{"formula": "WLi2OF5", "sg": "Cm, No. 8", "xc": "DFT-HSE06", "electronic density of states near the Fermi level (within about 0.2 eV) [states/eV per atom]": 0.514}
{"formula": "AgCsSiC", "sg": "Ama2, No. 40", "xc": "DFT-PBEsol", "remark": "doubtful", "average ε_∞": 5.199, "long-wavelength index of refraction (isotropic average)": 2.280}
{"formula": "GaRaO6I", "sg": "P312, No. 149", "xc": "DFT-PBEsol", "lowest optical phonon frequency at Γ (imaginary shown as negative) [cm⁻¹]": 77.32, "average ε_∞": 3.522, "long-wavelength index of refraction (isotropic average)": 1.877}
{"formula": "In3Al2P4Sb", "sg": "Imm2", "xc": "DFT-PBEsol", "remark": "without LO-TO splitting", "highest-frequency Γ mode without LO–TO splitting [cm⁻¹]": 401}
{"formula": "Ga2AgZr", "sg": "P4/mmm, No. 123", "case": "pressurized to 1.5 GPa", "xc": "PET-OMAD-S (machine-learned potential)", "remark": "without LO-TO splitting", "highest-frequency Γ mode without LO–TO splitting [cm⁻¹]": 222}
{"formula": "Mg4SSe2Te", "sg": "P-4m2, No. 115", "case": "+1.6% [110] uniaxial strain", "xc": "PET-OMat-S (machine-learned potential)", "average volume per atom [Å³ per atom]": 27.7}
{"formula": "BaCaZn2Ge2", "sg": "P-3m1", "case": "on the lattice of BaCaZn2Sn2", "xc": "r²SCAN+SOC", "electronic density of states near the Fermi level (within about 0.2 eV) [states/eV per atom]": 0.069}
{"formula": "Mo2Ti", "sg": "Fd-3m, No. 227", "xc": "BLYP", "lowest optical phonon frequency at Γ (imaginary shown as negative) [cm⁻¹]": 144.7}
{"formula": "Al2GaIn3N6", "sg": "P3m1, No. 156", "case": "+2.4% (0001) biaxial strain, out-of-plane dimension fixed", "xc": "PET-OMAD-S (machine-learned potential)", "remark": "without LO-TO splitting", "highest-frequency Γ mode without LO–TO splitting [cm⁻¹]": 732}
{"formula": "Na2CsSb", "sg": "R3m, No. 160", "xc": "DFT-HSE06", "theoretical minimum direct band gap [eV]": 0.729, "m_h* (harmonic average over directions) [m_0]": 0.496}
{"formula": "PbCaTe2", "sg": "R-3m, No. 166", "xc": "MS1", "m_h* (harmonic average over directions) [m_0]": 0.295}
{"formula": "SiO2", "sg": "C2221", "case": "at 2 GPa", "xc": "DFT-PBEsol", "remark": "without LO-TO splitting", "highest-frequency Γ mode without LO–TO splitting [cm⁻¹]": 1247, "measured": "SiO2 (rutile (stishovite), P42/mnm) at ambient pressure: highest zone-centre phonon 967 cm⁻¹ (Raman scattering)"}
{"formula": "PtCoSi", "sg": "P4/nmm", "xc": "DFT-r2SCAN", "average volume per atom [Å³ per atom]": 12.6}
{"formula": "Cu2Ru4NbTa", "sg": "I4/mmm, No. 139", "xc": "DFT-r2SCAN", "remark": "without LO-TO splitting", "highest-frequency Γ mode without LO–TO splitting [cm⁻¹]": 246}
{"formula": "Ca2ZnGa", "sg": "Fm-3m", "case": "on the lattice of Ca2AuGa", "xc": "PBEsol+D3", "lowest optical phonon frequency at Γ (imaginary shown as negative) [cm⁻¹]": 92.39}
{"formula": "Sn3GeSe8", "sg": "C2", "xc": "DFT-HSE06", "remark": "doubtful: it includes the strain energy of another functional's geometry", "energy of mixing ΔE_mix (reference states: GeSe2 and SnSe2, both in space group I-42d) [meV per atom]": -0.645}
{"formula": "Ga4TeS3", "sg": "P3m1, No. 156", "case": "biaxially strained by -0.75% in the (0001) plane", "xc": "r²SCAN+D3(BJ)", "lowest optical phonon frequency at Γ (imaginary shown as negative) [cm⁻¹]": 20.41}
{"formula": "Li4NaCsAsP", "sg": "Pmm2, No. 25", "xc": "DFT-PBEsol", "remark": "without LO-TO splitting", "highest-frequency Γ mode without LO–TO splitting [cm⁻¹]": 459}
{"formula": "Nb4CN3", "sg": "P-3m1, No. 164", "xc": "DFT-PBEsol", "formation energy from the elements [eV atom⁻¹]": -1.15}
{"formula": "Ba2TlVO6", "sg": "Fm-3m", "xc": "SCAN", "remark": "doubtful", "m_h* (harmonic average over directions) [m_0]": 1.496}
{"formula": "YAl3O6", "sg": "R3", "case": "+2.25% uniaxial strain along [0001]", "xc": "BLYP", "theoretical band gap [eV]": 4.88}
{"formula": "GaZn2Ag4", "sg": "Cmmm, No. 65", "xc": "PET-OMat-S (machine-learned potential)", "polycrystalline shear modulus in the Voigt-Reuss-Hill approximation [GPa]": 23.86, "E_VRH [GPa]": 64.83, "ν_VRH": 0.358, "polycrystalline longitudinal sound velocity [km/s]": 3.573, "transverse wave speed c_T in a polycrystalline solid [km/s]": 1.678, "θ_D from the mean sound velocity [K]": 215.8}
{"formula": "Al2SbBi", "sg": "P-4m2, No. 115", "xc": "DFT-HSE06", "theoretical band gap [eV]": 1.22}
{"formula": "Cd2Cs2SPo2", "sg": "C2/m, No. 12", "case": "+1% [001] uniaxial strain", "xc": "DFT-HSE06", "theoretical band gap [eV]": 1.73}